Co₅Ni₆V (space group Immm) by r²SCAN => magnetic moment per atom 0.96 μ_B/atom
FePdPt (space group C2/c) by r²SCAN => magnetic moment per atom 1.29 μ_B/atom
F₆LiPuV (space group P3̄1c) by r2SCAN+U => magnetic moment per atom 0.00 μ_B/atom
O₂₄Os₄Sr₁₁ (space group I4₁/a) by r²SCAN => magnetic moment per atom 0.00 μ_B/atom
AuBi₆O₁₂ (space group R3̄) by r²SCAN => magnetic moment per atom 0.05 μ_B/atom
La₂MgO₆Ru (space group R3̄) by r²SCAN => magnetic moment per atom 0.20 μ_B/atom
Fe₄MnSc (space group F4̄3m) by r²SCAN => magnetic moment per atom 2.16 μ_B/atom
CrRu₃ (space group Imm2) by r²SCAN => magnetic moment per atom 0.00 μ_B/atom
Fe₂MoV₅ (space group I4/mmm) by r²SCAN => magnetic moment per atom 0.13 μ_B/atom
CsYb3Se4 (space group P63/mmc) by r2SCAN+rVV10 => magnetic moment per atom 0.12 μ_B/atom
MnFe (space group Cm) by r²SCAN => magnetic moment per atom 0.00 μ_B/atom
Am₆O₁₂U (space group R3̄) by r²SCAN => magnetic moment per atom 1.89 μ_B/atom
CuFe₅Ni₄ (space group P1̄) by r²SCAN => magnetic moment per atom 1.72 μ_B/atom
CoFe₂Ge (space group P4/mmm) by r²SCAN => magnetic moment per atom 1.81 μ_B/atom; vs measured: CoFe2Ge (F-43m): saturation moment per atom 1.25 μB (polycrystal, 5 K, SQUID magnetometry at 5 T)
CrNi₁₂Ti₃ (space group P4/mmm) by r²SCAN => magnetic moment per atom 0.16 μ_B/atom
Co3Rh (space group Pm-3m) by r²SCAN => magnetic moment per atom 1.72 μ_B/atom
YCo2Ga3 (space group P6/mmm) by r²SCAN => magnetic moment per atom 0.00 μ_B/atom
Ga₂In₂La₃ (space group C2/m) by r²SCAN => magnetic moment per atom 0.06 μ_B/atom
Bi₃Ca₁₀Sb₃ (space group P6̄2m) by r2SCAN+rVV10 => magnetic moment per atom 0.12 μ_B/atom
La2Fe5Si4 (space group Fmmm) by r²SCAN => magnetic moment per atom 0.21 μ_B/atom
LaNiPt (space group P6̄m2) by r²SCAN => magnetic moment per atom 0.00 μ_B/atom
AuFe₂NNi (space group P4/mmm) by r²SCAN => magnetic moment per atom 0.00 μ_B/atom
CaCeF₆Na (space group P3) by r2SCAN+U => magnetic moment per atom 0.00 μ_B/atom
LiFeN (space group Pnma) by r²SCAN => magnetic moment per atom 0.00 μ_B/atom
C₂H₁₂Cl₄N₄O₂OsS₂ (space group P4̄) by r2SCAN+rVV10 => magnetic moment per atom 0.00 μ_B/atom
PuTe₄Tl₅ (space group C2/m) by r2SCAN+rVV10 => magnetic moment per atom 0.00 μ_B/atom
Ag₃GeSr₄ (space group Pmm2) by r²SCAN => magnetic moment per atom 0.04 μ_B/atom
Mn₄NbTa (space group F4̄3m) by r²SCAN => magnetic moment per atom 0.00 μ_B/atom
Au₂CaEuGe₂ (space group Imm2) by r²SCAN => magnetic moment per atom 1.19 μ_B/atom
F₂KO₂ (space group C2/m) by r2SCAN+rVV10 => magnetic moment per atom 0.00 μ_B/atom
CeCuIn (space group P6̄2m) by r²SCAN => magnetic moment per atom 0.00 μ_B/atom
Co₃Mn₄Ni (space group P4/mmm) by r²SCAN => magnetic moment per atom 2.14 μ_B/atom